Simulation summary

Task: estimate the r2SCAN result for ordered Sr₀.₅Ca₀.₅AuZn (P3̄m1, trigonal).
Answer: resistivity times mean free path, ρλ (along c) 38.07 10⁻¹⁶ Ω m²

Q: What does r2SCAN-L give for Be2Si2PSb3 (C2)?
A: The calculated smallest direct gap is 0.984 eV.

Task: estimate the r2SCAN+SOC result for BaAgGe (P4/nmm, tetragonal).
Answer: density of states within about 0.2 eV of the Fermi level 0.679 states/eV per atom

Q: What does LDA give for lithium oxide (P4₂/mnm, tetragonal)?
A: The calculated band gap is 3.46 eV.
In experiments on Li2O (Fm-3m), the band gap is 8.0 eV.